Computed values

α-gallium nitride
functional: PET-OMat-S (machine-learned potential)
volume per atom: 11.8 A^3/atom
experiment: volume 11.52 Å³/atom (diffraction)

Nb2WZn (space group P4/mmm)
functional: HSE06
volume per atom: 16.5 A^3/atom

TaW2Mo5 (space group I4/mmm)
functional: r2SCAN
volume per atom: 15.9 A^3/atom

MgCd2S3 (space group P3m1)
functional: AM05
volume per atom: 24.3 A^3/atom

magnesium boron nitride (space group P4/mmm)
functional: AM05
volume per atom: 10.7 A^3/atom
experiment: Mg3BN3 (P63/mmc): volume 12.46 Å³/atom (diffraction)

α-PbO2-type titanium dioxide, -1% biaxial strain in the (001) plane
functional: LDA
volume per atom: 9.8 A^3/atom
experiment: unstrained TiO2 (P42/mnm): volume 10.41 Å³/atom (diffraction)

Sc3GeSe2 (space group Immm), -3% uniaxial strain along [100]
functional: HSE12
volume per atom: 20.2 A^3/atom

CrCo2In (space group I4/mmm)
functional: PBEsol
volume per atom: 12.7 A^3/atom

Hf2GaN (space group P63/mmc)
functional: PET-OMat-S (machine-learned potential)
volume per atom: 15.6 A^3/atom

GeCSi6 (space group Pm)
functional: r2SCAN
volume per atom: 17.7 A^3/atom

BaCN2 (space group R-3m), -1% biaxial strain in the (0001) plane
functional: r2SCAN
volume per atom: 20.2 A^3/atom

RbYS2 (space group P6_3/mmc), +2.25% biaxial strain in the (10-10) plane
functional: WC
volume per atom: 27.4 A^3/atom
experiment: unstrained RbYS2 (R-3m): volume 26.95 Å³/atom (302 K, diffraction)

MgNi2Ga (space group P6_3/mmc)
functional: HSE06
volume per atom: 13.9 A^3/atom

hcp Sc (space group P63/mmc)
functional: SevenNet-l3i5 (machine-learned potential)
volume per atom: 24.7 A^3/atom
experiment: volume 25.00 Å³/atom (diffraction)

Cd2ZnSe3 (space group Cc)
functional: Stillinger-Weber (force field)
volume per atom: 26.0 A^3/atom

Sr2TlTaO6 (space group Fm-3m)
functional: BEEF-vdW
volume per atom: 15.0 A^3/atom

Sc2ZrRu3Si3 (space group Amm2)
functional: PET-MAD-S 1.6 (machine-learned potential)
volume per atom: 15.6 A^3/atom

TaVB4 (space group Immm)
functional: r2SCAN+SOC
volume per atom: 8.5 A^3/atom

Ti4AsSiN2 (space group P-6m2)
functional: r2SCAN+SOC
volume per atom: 12.6 A^3/atom

La2Ir (space group Pnnm)
functional: HSE06
remark: doubtful
volume per atom: 33.9 A^3/atom

Ta2Si3C4Ge (space group I-4m2)
functional: HSE06
volume per atom: 13.6 A^3/atom

LaYHgZn (space group F-43m)
functional: HSE06
volume per atom: 26.8 A^3/atom

Zr2SnS2Se4 (space group P3m1), -1.2% uniaxial strain along [11-20]
functional: LDA
volume per atom: 22.9 A^3/atom

ZrZnIn2 (space group P4/mmm), at 1.5 GPa
functional: r2SCAN
volume per atom: 19.7 A^3/atom

NaLiZnS2 (space group P3m1)
functional: MACE-MPA-0 (machine-learned potential)
volume per atom: 18.8 A^3/atom

Co2AlNi2 (space group C2/m)
functional: EAM (force field)
volume per atom: 12.0 A^3/atom

silica (space group C2), -1.5% uniaxial strain along [100]
functional: Tersoff (force field)
volume per atom: 18.7 A^3/atom
experiment: unstrained SiO2 (P3221): volume 12.56 Å³/atom (diffraction)

In3Ga5P2As6 (space group R3m)
functional: MACE-MPA-0+D3(BJ) (machine-learned potential)
volume per atom: 24.3 A^3/atom

Y2CuAg (space group Amm2)
functional: PBEsol
volume per atom: 22.3 A^3/atom

WNi2 (space group Immm)
functional: r2SCAN
volume per atom: 12.1 A^3/atom

SrYB2O6 (space group R-3)
functional: MACE-MPA-0 (machine-learned potential)
volume per atom: 13.9 A^3/atom

ordered Si0.4375Ge0.5625 (space group P3m1), +1.6% uniaxial strain along [0001]
functional: HSE06
volume per atom: 21.8 A^3/atom